Computed values

formula, symmetry, system, method, result, lab value
RbLiGeF6, P312, -, HSE06+BSE, median optical transition energy 14.00 eV, -
theta-tantalum nitride, -, -2.4% biaxial strain in the (10-10) plane, DFT (LDA), atomic volume 10.1 Å³/atom, unstrained TaN (P-6m2): volume = 10.78 Å³/atom (diffraction)
barium hafnium nitride (BaHfN₂), P4/nmm, -, hybrid DFT (HSE06), formation energy from the elements -1.49 eV/atom, -
B₅P₂AsSb₂, R3m, -, hybrid DFT (HSE06), theoretical lowest direct band-gap energy E_dir 1.919 eV, -